Task: estimate the DFT (PBEsol) result for orthorhombic SnCd3Se4 (No. 47).
Answer: average volume per atom 23.2 Å3/atom

Q: What does SCAN give for triclinic LiBaSbICl5 (No. 1) (remark: doubtful)?
A: The directionally averaged hole effective mass (harmonic mean) is 1.709 mₑ.

Q: What does r2SCAN meta-GGA give for tetragonal Mn4CoIr3 (No. 139)?
A: The N(E) within ~0.2 eV of E_F is 0.620 states/eV per atom, the spin polarization near the Fermi level is 90.21 %, the maximum site-projected spin moment is 3.521 μB and the μ_orb of the most magnetic element is 0.069 μB.

Q: What does SevenNet-0+D3(BJ) (machine-learned potential) give for monoclinic C9H14F6N2O4 (No. 4) (remark: without LO-TO splitting)?
A: The highest-frequency Γ mode without LO–TO splitting is 3042 cm-1.

Q: What does HSEsol give for SrCu2O2 (I41/amd) (on the lattice of BaCu2O2)?
A: The calculated lowest direct band-gap energy E_dir is 3.177 eV.
When unstrained SrCu2O2 (I41/amd) is measured, the band gap is 3.3 eV (298 K).

Task: estimate the HSE06+BSE result for kyanite (Al2SiO5) (No. 2).
Answer: refractive index n at 589 nm with electron-hole interaction 1.750
Measurements on it find a refractive index of 1.72 (kyanite, at 589 nm, mineral).

Task: estimate the PET-OMat-S (machine-learned potential) result for TiIr2B4 (Immm).
Answer: average volume per atom 9.6 Å3/atom

Q: What does DFT (PBEsol) give for rhombohedral K5AgAs2 (No. 166)?
A: The B_0 is 19 GPa.

Task: estimate the DFT-LDA result for orthorhombic ordered In0.5Al1.5NAs (No. 35) (remark: doubtful: it includes the strain energy of another functional's geometry).
Answer: ΔH_f -0.54 eV atom⁻¹

Task: estimate the DFT-LDA result for tetragonal Ba2HfO4 (No. 139).
Answer: calculated VBM–CBM gap 3.30 eV

Task: estimate the r2SCAN-L result for monoclinic La4PdPt3Si4 (No. 9) (remark: doubtful: it includes the strain energy of another functional's geometry).
Answer: energy relative to the ordered C2 structure 0.143 meV atom⁻¹

Q: What does r2SCAN meta-GGA give for Ni4Pd3In3 (P2/m) (on the lattice of Ni4Cu3In3)?
A: The mean nearest-neighbor separation is 2.490 Å and the mean first-shell distance ⟨R⟩ for the Pd site is 2.700 Å.

Task: estimate the HSE06 hybrid DFT result for cubic ordered SrZr0.5Hf0.5O3 (No. 225) (remark: doubtful).
Answer: directionally averaged hole effective mass (harmonic mean) 1.228 mₑ

Task: estimate the r2SCAN+D3(BJ) result for trigonal SnP (No. 164).
Answer: B_0 35 GPa

Task: estimate the HSE06 hybrid DFT result for rhombohedral MnAl2GeO6 (No. 146) (in the unit cell of MnAl2SnO6).
Answer: second-order elastic constant C44 71.67 GPa, maximum site-projected spin moment 4.370 μB, Poisson's ratio from the Hill-averaged bulk and shear moduli 0.271, v_L (polycrystal) 7.874 km s⁻¹, polycrystalline shear wave velocity 4.413 km s⁻¹ and Debye temperature from elastic constants 680.4 K

Task: estimate the r2SCAN meta-GGA result for triclinic Sn2SiGe3Se12 (No. 1).
Answer: average volume per atom 28.9 Å3/atom

Q: What does PBEsol+SOC give for cubic Pb2MnWO6 (No. 225)?
A: The total magnetic moment per atom is 0.48 Bohr magnetons per atom.

Q: What does r2SCAN meta-GGA give for orthorhombic Ir3Fe (No. 63) (+2% (001) biaxial strain, out-of-plane dimension fixed)?
A: The total magnetic moment per atom is 0.00 Bohr magnetons per atom.

Task: estimate the SevenNet-l3i5 (machine-learned potential) result for rhombohedral TaTi3V6W2 (No. 166) (ordering with R-3m symmetry, 38% of pairs unlike).
Answer: ΔH_f -0.04 eV atom⁻¹

Task: estimate the r2SCAN meta-GGA result for trigonal NaRuS2 (No. 164).
Answer: second-order elastic constant C13 39.17 GPa, second-order elastic constant C33 106.3 GPa, second-order elastic constant C44 33.29 GPa, Poisson's ratio from the Hill-averaged bulk and shear moduli 0.301, v_L (polycrystal) 5.236 km s⁻¹ and polycrystalline shear wave velocity 2.792 km s⁻¹

Task: estimate the DFT-LDA result for trigonal ordered La3MnIn0.5Ga0.5S7 (No. 143) (ferromagnetically ordered).
Answer: calculated VBM–CBM gap 0.67 eV

Q: What does DFT (PBEsol) give for trigonal Hf4Si2CP (No. 164) (remark: without LO-TO splitting)?
A: The highest-frequency Γ mode without LO–TO splitting is 535 cm-1.

Q: What does MN15 give for anticotunnite Li2O?
A: The calculated VBM–CBM gap is 9.34 eV.
Experiment gives Li2O (Fm-3m) a band gap of 8.0 eV.

Task: estimate the GW (G0W0@r2SCAN) result for C5H6N2O5 (P-1) (at 2 GPa).
Answer: calculated VBM–CBM gap 4.83 eV